According to PET-OMat-S+D3(BJ) (machine-learned potential), the (010) surface of YWN3 [Ama2] (7.2 Å film) has a surface energy of 1.28 J/m². At the r²SCAN+D3(BJ) level, a Te_Se center (site 2 of 3) in HfSe3 (hafnium triselenide) [P21/m] (1/24 substitution) shows a substitutional energy of 0.53 eV. At the HSE12s level, Mg2NF [I41/amd] shows a theoretical E_g (direct) of 3.857 eV and a median optical transition energy of 9.949 eV. According to optB86b-vdW, SnGe2SeTe2 (010) [Cm] (slab thickness = 6.3 Å) (remark: doubtful: it includes the strain energy of another functional's geometry) has a surface energy of 0.51 J/m². According to SOGGA, rubidium scandium mercury fluoride (RbScHgF6) [P312] has an ε(0) of 7.9. According to HISS, the (010) surface of IrP2 [P21/c] (5.8 Å film) has a theoretical bandgap of 1.12 eV. Measurements on bulk IrP2 (arsenopyrite, P21/c) find an optical gap of 1.0 eV (powder, 295 K, approximate, diffuse reflectance). According to HSE06, a neutral As_i center in Ti3C2As [P63/mmc] (supercell size: 48 atoms, reference: pure elements) (remark: doubtful: it includes the strain energy of another functional's geometry) has a formation energy E_f of 5.00 eV. At the r2SCAN level, a P_O center (site 3 of 3) in SiO2 (silica) [Ama2] (1/24 substitution) (remark: doubtful) shows a theoretical maximum gap around the Fermi energy of 2.808 eV. In experiments on undoped SiO2 (phase not stated), the band gap is 9.0 eV (300 K). According to r2SCAN, a neutral C_i center in tantalum tungsten molybdenum nitride (TaW4MoN6) [P-6m2] (periodic cell with 48 atoms) has a density of states N(E) averaged over approximately E_F ± 0.4 eV of 0.378 states/eV per atom. At the HSE06 level, the (010) face of Sr-Cu-Al compound Sr4Cu2Al3 [C2/m] (slab thickness = 6.0 Å) (remark: doubtful: it includes the strain energy of another functional's geometry) shows a surface energy of 0.71 J/m². At the HSE06 level, the Au-Cu-Sn compound Au2Cu2Sn [P4/mbm] (remark: doubtful: it includes the strain energy of another functional's geometry) shows a formation energy from the elements of -0.04 eV/atom. At the r2SCAN level, the (101) face of hafnium titanium silicide (HfTi2Si2) [P4/mbm] (slab thickness = 7.5 Å) shows a theoretical bandgap of 0.00 eV. At the r2SCAN level, lithium silver lutetium telluride (Li3AgLu4Te8) [P-3m1] (remark: doubtful) shows an effective mass of electrons of 0.48 m0. According to PBEsol, orthorhombic gadolinium chromite (001) (slab thickness = 10.5 Å) (remark: not the ground state) has a largest local magnetic moment (spin contribution) of 6.883 Bohr magnetons. At the PBEsol level, a neutral He_i center in lanthanum manganese gallium selenide (La3MnGaSe7) [P63] (periodic cell with 24 atoms) (remark: not the ground state) shows a net μ_spin per cell of 10 Bohr magnetons and a largest local magnetic moment (spin contribution) of 4.256 Bohr magnetons. According to HSE06, the (11-20) face of aluminum niobium carbide (AlNbC2) [R-3m] (slab thickness = 9.3 Å) has a WF of 4.29 eV. According to r2SCAN, a sheet of WMo2Se4Te2 [Cm] (1 layer) has a theoretical bandgap of 1.45 eV. According to HSE06, the (11-20) face of lithium titanium nitride (Li2TiN2) [P-3m1] (slab thickness = 9.1 Å) has an ionization potential of 4.24 eV. According to HSE06, a neutral V_O center (site 4 of 6) in lanthanum tantalum oxide (LaTa3O9) [Pnma] (periodic cell with 52 atoms) has a theoretical maximum gap around the Fermi energy of 3.141 eV and a theoretical energy of the lowest unoccupied state relative to the highest occupied state of 0.842 eV. As measured, undoped LaTa3O9 (perovskite) has a band gap of 3.87 eV. At the PBEsol level, the (100) face of Ir-Pt compound IrPt3 [P4/nmm] (slab thickness = 6.9 Å) shows a surface energy of 2.51 J/m². According to BEEF-vdW, Cs substituting for Ba (next to 8 Ba, 4 Ca and 2 Sr) in Ba2SrCa [P4mm] (1 in 16) has a density of states N(E) averaged over approximately E_F ± 0.4 eV of 1.436 states/eV per atom. According to HSE06, a Ga_Cd center (site 5 of 5) in Cd5ZnSe5Te [Pmm2] (1/10 substitution) (remark: doubtful) has a net μ_spin per cell of 0.000 Bohr magnetons and a largest local magnetic moment (spin contribution) of 0.000 Bohr magnetons. At the r2SCAN level, a neutral V_Al center in copper indium aluminum oxide (CuInAl4O8) [F-43m] (periodic cell with 28 atoms) shows a theoretical maximum gap around the Fermi energy of 2.075 eV and a theoretical energy of the lowest unoccupied state relative to the highest occupied state of 0.000 eV. At the PBEsol level, the (010) face of cadmium mercury selenide (CdHg2Se3) [Cc] (slab thickness = 6.5 Å) shows an electron affinity of 4.45 eV. At the r2SCAN level, the (110) face of Mg-Sc-Rh compound Mg3Sc4Rh [P4/mmm] (slab thickness = 6.9 Å) (remark: doubtful) shows a largest local magnetic moment (spin contribution) of 0.288 Bohr magnetons. According to HSE06, ZrCoPt2 [I4/mmm] (remark: doubtful: it includes the strain energy of another functional's geometry) has a formation energy from the elements of -1.02 eV/atom. According to PBEsol, a neutral N_i center in yttrium silver germanide (Y2AgGe2) [P4/mbm] (supercell size: 30 atoms, reference: pure elements) has a formation energy E_f of -1.19 eV. According to PET-MAD-S 1.6+D3(BJ) (machine-learned potential), lanthanum tungsten nitride (La2WN4) [Fddd] has a formation energy from the elements of -1.48 eV/atom. At the r²SCAN+D3(BJ)-ATM+SOC level, the Pt-Cu compound PtCu2 [P-3m1] shows a formation energy from the elements of -0.08 eV/atom. According to r²SCAN+rVV10, a neutral Ti vacancy in Ti3Ir2NiAl3 [P-62m] (27-atom cell) has a density of states N(E) averaged over approximately E_F ± 0.4 eV of 0.526 states/eV per atom. At the HSE06 level, Nb substituting for Ta in CaTaNO2 [I4/mcm] (1 in 8) shows a theoretical maximum gap around the Fermi energy of 2.201 eV and a theoretical energy of the lowest unoccupied state relative to the highest occupied state of 2.201 eV. Experiment gives undoped CaTaNO2 (alloy, Pnma) a band gap of 2.6 eV. According to PBEsol, MgZr [P4/nmm] has a theoretical bandgap of 0.00 eV.